DFT results

According to LDA, CaZrGa2Pb2(010) [No. 38] (6.5 Å thick layer) has a work function of 3.80 eV. At the AM05 level, Cd substituting for Al in zinc-blende AlAs [F-43m] (1 in 27) (remark: doubtful: it includes the strain energy of another functional's geometry) shows a substitution energy of 1.58 eV. According to MACE-MPA-0 (machine-learned potential), a Co_Mn⁰ center in CaMnCoP2 [No. 119] (vs. pure elements, 25 atoms/cell) has a formation energy of 0.10 eV. At the PBEsol level, Na2MnCl4 [No. 55] shows a largest spin moment on one atom of 4.298 μB. At the PBEsol level, ZrTa4C5 [No. 12] shows a shortest distance between two atoms of 2.204 Å. According to PBE+D3(BJ), HfSnS2Se2 [P2/m] has a formation energy of -0.94 eV/atom. According to PBE+U, a F_O center in TiO2 [No. 152] (sublattice concentration 1/18) has a calculated widest gap near the Fermi level of 3.306 eV and a calculated gap between filled and empty levels of 0.267 eV. Experimentally, undoped TiO2 (anatase, I41/amd) has a band gap of 3.2 eV (bulk). At the PBE level, HfNi2GaAs(100) [No. 107] (7.6 Å thick layer) shows a surface energy of 1.20 J/m2. According to LDA, a V_Cs⁰ center (14-fold site) in Cs2Na2TeS [No. 99] (simulation box of 24 atoms) (remark: doubtful) has a net spin moment of the cell of 0.026 μB and a largest spin moment on one atom of 0.002 μB. At the PBEsol level, Cu2NiSn [No. 11] shows a shortest distance between two atoms of 2.534 Å. At the LDA level, RhCo(001) [No. 12] (15.8 Å thick layer) (remark: doubtful: it includes the strain energy of another functional's geometry) shows a surface energy of 3.10 J/m2. According to r²SCAN, a neutral N vacancy (next to 6 Ti) in ZrTi3N4 [Pm-3m] (32-atom cell) has a density of states within about 0.4 eV of the Fermi level of 0.410 states/eV per atom. According to HSE06@PBE, an Y_Al⁰ center in LaYAl2O6 [No. 155] (simulation box of 40 atoms) (remark: doubtful) has a calculated widest gap near the Fermi level of 7.000 eV and a calculated gap between filled and empty levels of 7.000 eV. According to LDA, Nb2Mo3(100) [No. 12] (6.5 Å thick layer) (remark: doubtful: it includes the strain energy of another functional's geometry) has a surface energy of 3.42 J/m2. According to PBE, NbBi(110) [No. 109] (6.8 Å thick layer) has a work function of 3.81 eV. At the PBE level, a Mo_Mn center in MnSn2 [No. 140] (25% Mo doping) shows a lattice constant a of 6.687 Å, a lattice constant c of 5.432 Å, a mean distance from the doped site to its 10 nearest neighbours of 2.840 Å and a change in volume per atom of 2.646 %. At the r2SCAN+D3(BJ) level, a neutral S vacancy (site 4 of 5) in W2Mo2S5Se3 [P3m1] (36-atom cell) shows a calculated widest gap near the Fermi level of 0.394 eV and a calculated gap between filled and empty levels of 0.394 eV. According to PBEsol, baddeleyite-type HfO2(001) (5.2 Å thick layer) has an ionization potential of 7.18 eV. At the PET-OMat-S (machine-learned potential) level, hcp Pd shows a volume of 15.4 Å³/atom. As measured, Pd (Fm-3m) has a volume of 14.71 Å³/atom (diffraction). According to r²SCAN, NiAgCu2(100) [No. 119] (5.5 Å thick layer) has a density of states within about 0.2 eV of the Fermi level of 0.623 states/eV per atom. At the TPSS level, a neutral Hf vacancy (site 1 of 3) in HfZrN2O [Cm] (30-atom cell, from the pure elements) (remark: doubtful: it includes the strain energy of another functional's geometry) shows a formation energy of 9.43 eV. According to PBEsol, a two-dimensional structure of BiSb3Te4Se2 has an electron affinity of 4.48 eV. According to PW91, Ge3Si3N8 [P-6] has a calculated widest gap near the Fermi level of 2.901 eV and a calculated gap between filled and empty levels of 2.901 eV. According to PBE0, a Cl_F center in Cs4HFI2 [No. 65] (sublattice concentration 1/4) has a calculated widest gap near the Fermi level of 4.665 eV and a calculated gap between filled and empty levels of 4.665 eV. At the PBE level, the (010) surface of Ru2PAs [Pmc21] (12.9 Å film) shows a density of states within about 0.2 eV of the Fermi level of 0.530 states/eV per atom. At the LDA level, the (001) surface of ZrSi2 [Cmcm] (7.4 Å film) shows a density of states within about 0.2 eV of the Fermi level of 0.405 states/eV per atom. At the PBE level, MgCd4Te5(100) [No. 44] (9.3 Å thick layer) shows a mean distance to the nearest neighbour of 2.805 Å, a distance between the film's outermost nuclei of 7.536 Å and a shortest distance between two atoms of 2.768 Å. At the r²SCAN level, InGaSb2(11-20) [No. 156] (4.5 Å thick layer) shows an electron affinity of 3.75 eV. According to r²SCAN, IrWO5 [No. 38] has a density of states within about 0.4 eV of the Fermi level of 0.250 states/eV per atom. At the r²SCAN level, TiCrSb2(11-20) [No. 164] (8.1 Å thick layer) shows a magnetic moment of 0.86 μB/atom. According to RPBE, BeGeAs2(11-20) [No. 160] (5.8 Å thick layer) (remark: doubtful) has a density of states within about 0.2 eV of the Fermi level of 0.255 states/eV per atom. According to LDA, GaAlN2 [No. 160] has a calculated band gap of 2.88 eV.